Computed values

Formula; Symmetry; observed; Method; Remark; Result
Li5Cu3S4; Pm; -; r2SCANh; -; theoretical band gap 2.48 eV
BiFeO3; Pmc21; BiFeO3 (R3c): bulk modulus = 100 GPa (powder, synchrotron XRD in a diamond anvil cell at room temperature); r2SCAN+U; -; bulk modulus 102 GPa
HfTi4Nb2Ga2; I4/mmm; -; r2SCAN; -; "density 7.43 g/cm³; cohesive energy 5.09 eV/atom; states at Fermi level 1.064 per eV per atom"
FeB2O4; I-4; -; PBEsol+U+V (U and V by linear response); -; largest moment of an atom by PBEsol+U+V 3.43 μB
YNb4Mn2Fe6; P6/mmm; -; r2SCAN; -; volume 15.0 Å³ per atom
TiWC2; Pnma; -; r2SCAN; -; volume 10.7 Å³ per atom
NiMnI2; R3m; -; HSE06; -; theoretical least direct gap 2.03 eV
CsLiP2O6; I-42m; -; r2SCAN; -; "density 3.00 g/cm³; energy above competing phases 67 meV/atom; cohesive energy 5.01 eV/atom"
CaNi2AlO6; C2; -; r2SCAN+rVV10; the magnetic order is undecided; net moment 0.00 μB per atom
Na3UF8; I4/mmm; -; r2SCAN; -; energy of formation -3.46 eV per atom
MgPt2Zn; I4/mmm; -; r2SCAN; -; bulk modulus 165 GPa
Rb2ReBr6; P-3m1; -; r2SCAN+rVV10; -; net moment 0.00 μB per atom
Zr4AsP3; P-3m1; -; r2SCAN; -; energy of formation -1.47 eV per atom
CaNi3B2; P6222; -; PBE; -; "density 6.00 g/cm³; energy above competing phases 8 meV/atom; cohesive energy 5.13 eV/atom; states at Fermi level 0.34 per eV per atom"
Na2FeO(PO4); Pbcn; -; r2SCAN; -; energy of formation -2.18 eV per atom
Eu2Hf2O5S2; I4/mmm; -; PBEsol; -; energy to lift an f electron into the empty bands, in the Hubbard-I limit 8.6 eV
Ni7O8; P4/mmm; -; PBE+U; -; "largest atomic moment 1.68 μB; magnetisation 0.00 T; size of the spin polarisation at Fermi level 0.0 %; lead of parallel spins over the best other order -19 meV per magnetic atom"
Zn2Mn3O8; C2/m; -; PBE; -; "largest atomic moment 2.44 μB; magnetisation 0.00 T; lead of parallel spins over the best other order -20 meV per magnetic atom"
BiSnSbO6; P6322; -; r2SCAN; -; energy of formation -1.58 eV per atom
Ta5O8Cl7; Cmmm; -; HSE06; -; theoretical band gap 1.79 eV
MgSn2O5; Cm; -; r2SCAN; -; electronic permittivity by r2SCAN 3.49
TlV2O5; Cc; -; r2SCAN; -; "largest atomic moment 0.62 μB; magnetisation 0.00 T; lead of parallel spins over the best other order -6 meV per magnetic atom"
InTeF7; P21; -; an optimally tuned hybrid (PBE-based, with a spin-orbit correction); -; theoretical excess of the least direct gap over the band gap, by the optimally tuned hybrid 0.00 eV
Gd5Au10Cd3In2; I4/mmm; -; r2SCAN; -; bulk modulus 95 GPa
LiNi5Si2; P4/mmm; -; LDA; -; "density 7.41 g/cm³; states at Fermi level 0.51 per eV per atom"
ScBN2; R-3m; -; HSE06; -; theoretical least direct gap 4.26 eV
InAlSnCl6; Pna21; -; HSEsol; -; "theoretical least direct gap 4.53 eV; density 2.56 g/cm³; energy above competing phases 36 meV/atom"
Ce2Si3; Cmcm; -; PBE; -; energy of formation -0.67 eV per atom
CsVOS2; C2/m; -; PBE; -; volume 34.1 Å³ per atom
Y3Mg3Al2Si; P-62m; -; r2SCAN; -; volume 23.1 Å³ per atom
LuBr2Cl; C2/m; -; HSE06+D3; -; energy of formation -2.19 eV per atom
alpha-CsCl; Pm-3m; electronic permittivity = 2.6; r2SCAN; -; electronic permittivity by r2SCAN 2.77